Computed values

hexagonal Bi1 Hf2 N1 [P6_3/mmc] by DFT-PBEsol => elastic stiffness coefficient c33 230.4 GPa, elastic stiffness coefficient c44 93.07 GPa, Poisson's ratio from the Hill-averaged bulk and shear moduli 0.345, vL (polycrystal) 3.945 km s⁻¹, aggregate shear-wave velocity VS 1.920 km s⁻¹, Debye temperature ΘD from the average sound velocity 248.8 K
monoclinic Ag1 Co1 Te4 [P2/m], at 1 GPa by HISS => electronic DOS in a window of about ±0.2 eV centered on the Fermi energy 0.256 states/eV per atom
hexagonal Br1 F2 K1 [P6_3/mmc] by PET-MAD-S 1.6 (machine-learned potential) => minimum optical phonon frequency ω_min at the Γ point (imaginary modes negative) -27.87 1/cm
CaMnF6 [R-3], -3% uniaxial strain along [0001] by DFT (LDA) => calculated band gap Eg 2.40 eV
rhombohedral Bi1 In1 Pd3 Sn1 [R3] by DFT (LDA) (remark: doubtful: it includes the strain energy of another functional's geometry) => formation energy from the elements -0.30 eV atom⁻¹
monoclinic O2 Si1 [C2] by Tersoff (force field) => volume per atom 15.9 A^3/atom [experiment: O2 Si1 (P3121): volume 12.62 Å³/atom (diffraction)]
tetragonal Fe1 Mn1 Se2 [P-4m2] by rVV10 => Poisson's ratio from the Hill-averaged bulk and shear moduli 0.300
hexagonal Fe1 Ga2 Si1 [P6_3/mmc], -3.6% biaxial strain in the (0001) plane by PET-OMat-S (machine-learned potential) (remark: without LO-TO splitting) => highest-frequency Γ mode without LO–TO splitting 440 1/cm
monoclinic Ag1 Bi1 O2 [C2/m] by r²SCAN+D4 (remark: doubtful: it includes the strain energy of another functional's geometry) => formation energy from the elements -0.83 eV atom⁻¹
tetragonal Mg1 Pd3 Sc2 [P4/mmm], +2.4% uniaxial strain along [110] by PET-OMat-S (machine-learned potential) => volume per atom 17.7 A^3/atom
tetragonal ordered Cd0.25Hg0.25Zn0.5Te [P-42m] by Stillinger-Weber (force field) => elastic stiffness coefficient c44 19.76 GPa, Poisson's ratio from the Hill-averaged bulk and shear moduli 0.329, vL (polycrystal) 3.353 km s⁻¹, aggregate shear-wave velocity VS 1.692 km s⁻¹, Debye temperature ΘD from the average sound velocity 179.8 K
Rb3AuSeS [R3c] by PET-OMAD-S (machine-learned potential) => K0 17 GPa
GaBAs2 [R3m], at 7.5 GPa by DFT-r2SCAN => calculated minimum direct band gap 0.839 eV
orthorhombic O4 Ti1 Zn2 [Imma] by DFT-HSE06 (remark: without LO-TO splitting) => highest-frequency Γ mode without LO–TO splitting 702 1/cm [experiment: O4 Ti1 Zn2 (alloy, Fd-3m): highest zone-centre phonon 721 cm⁻¹ (295 K, polarized Raman)]
tetragonal Ca1 Gd2 In1 S1 [P4/mmm] by SevenNet-0 (machine-learned potential) (remark: not the ground state) => volume per atom 29.5 A^3/atom
trigonal ordered Cd0.125Hg0.125Zn0.75Se [P3m1] by DFT-r2SCAN => CBM effective mass 0.11 m₀
BaTiAsPS8 [P3] by DFT-PBEsol => formation energy from the elements -0.76 eV atom⁻¹
MnAl [Pm-3m], -1% biaxial strain in the (111) plane by DFT-HSE06 => net spin moment 1.84 μB/atom
tetragonal ordered Mg0.5Hg0.5Se [I-42d] by DFT-r2SCAN => volume per atom 27.8 A^3/atom
orthorhombic ordered Si0.5Ge0.125Sn0.375 [Pmm2], at 2 GPa by GFN1-xTB (tight binding) => volume per atom 25.0 A^3/atom
MoMnAl [I4mm] by MACE-MPA-0 (machine-learned potential) => elastic stiffness coefficient c44 96.24 GPa, Poisson's ratio from the Hill-averaged bulk and shear moduli 0.319, vL (polycrystal) 6.465 km s⁻¹, aggregate shear-wave velocity VS 3.335 km s⁻¹, Debye temperature ΘD from the average sound velocity 465.6 K
cubic Bi1 F6 Y1 [Fm-3m] by optB88-vdW (remark: doubtful) => hole eff. mass (directional harmonic avg.) 0.770 m₀
cubic Li1 Pd2 Sn1 [Fm-3m], on the lattice of ZrPd2Sn by DFT-HSE06 => minimum optical phonon frequency ω_min at the Γ point (imaginary modes negative) 64.91 1/cm
orthorhombic O8 Ru1 W3 [Immm] by DFT (LDA) (remark: doubtful: the cell and its end members may not have kept one structure) => alloy formation enthalpy from the P42/mnm parent compounds RuO2 and WO2 -49.02 meV per atom
rhombohedral Na1 S2 Y1 [R3m] by WC => volume per atom 22.8 A^3/atom [experiment: Na1 S2 Y1 (R-3m): volume 22.49 Å³/atom (302 K, diffraction)]
cubic Cr1 Ga1 [P2_13] by PBEsol+SOC (remark: not the ground state; doubtful) => electronic DOS in a window of about ±0.2 eV centered on the Fermi energy 1.037 states/eV per atom
orthorhombic ordered CoAlSi0.5Ge0.5 [Imma] by DFT-r2SCAN => lattice constant a 5.479 Å, lattice parameter b 5.483 Å, lattice constant c 10.90 Å, density ρ 5.530 g/cc, average nearest-neighbor distance 2.404 Å
monoclinic Br3 Rh1 [C2/m] by GW (G₀W₀@HSE06) => calculated minimum direct band gap 3.196 eV
SrBiAsO6 [P312], +2.4% biaxial strain in the (0001) plane, other dimensions held by DFT-HSE06 => calculated minimum direct band gap 3.013 eV, total energy per atom referenced to zero strain 16.80 meV per atom, direction-averaged in-plane stress σip (positive for tension) 7.553 GPa
orthorhombic Pt1 Sb1 Sn1 [Pmn2_1] by DFT-HSE06 => electronic DOS in a window of about ±0.2 eV centered on the Fermi energy 0.270 states/eV per atom
GaAl2P2Sb [Imm2] by MVS => CBM effective mass 0.28 m₀
Na2V2Br5Cl [Amm2] by r²SCAN+rVV10 (remark: not the ground state) => net spin moment 0.60 μB/atom